Calculated properties

Experimentally, C7H7NO3S (P-1) at ambient pressure has a volume of 10.10 Å³/atom (120 K, diffraction). Calculations on C<sub>7</sub>H<sub>7</sub>NO<sub>3</sub>S (No. 2) (at 2 GPa) with PET-MAD-S 1.6+D3(BJ) (machine-learned potential) yield a mean atomic volume of 8.8 Å³ per atom.

With rVV10, we obtain for chromium(II) bromide (No. 36) (remark: not the ground state) a bulk modulus K of 21 GPa.

With HSE06 hybrid DFT, we obtain for In<sub>4</sub>BP<sub>4</sub>Sb (No. 44) a calculated energy band gap of 0.00 eV.

Calculations on ZrPt<sub>5</sub>Co<sub>2</sub> (No. 139) (no spin) with HSE12s (remark: doubtful: it includes the strain energy of another functional's geometry) yield an E − E(FM start) of 2944 meV per Co atom.

With PET-MAD-S 1.6 (machine-learned potential), we obtain for La<sub>4</sub>CSeS (No. 74) an E<sub>form</sub> of -1.38 eV/atom.

Calculations on Hf2VSe4Te2 (C2/m) (at 6 GPa) with HSE06+D3(BJ) yield a calculated energy band gap of 0.00 eV.

Calculations on TaW<sub>3</sub>S<sub>7</sub>Te (No. 156) with SCAN+rVV10 yield an electronic density of states near the Fermi level (within about 0.4 eV) of 0.218 states/eV per atom.

Calculations on Cd<sub>3</sub>Mg<sub>3</sub>S<sub>2</sub>Se<sub>4</sub> (No. 156) (-1% uniaxial strain along [11-20]) with GGA-PBEsol yield a mean atomic volume of 25.9 Å³ per atom.

With B1WC, we obtain for CaReF<sub>6</sub> (No. 148) (-2.4% uniaxial strain along [0001]) an optical constant k at λ = 589 nm of 0.000.

Calculations on ZrRhGa (Pnma) with HSE06 hybrid DFT yield an E<sub>form</sub> of -0.98 eV/atom.

With PET-OMat-S (machine-learned potential), we obtain for Pd<sub>4</sub>Ni<sub>3</sub>Sn<sub>2</sub> (No. 12) a frequency of the lowest Γ-point optical mode (negative values denote imaginary frequencies) of 66.35 cm⁻¹.

With HSEsol, we obtain for CrAs2Se6 (R3) (+2.4% biaxial strain in the (0001) plane, other dimensions held) a calculated energy band gap of 0.00 eV.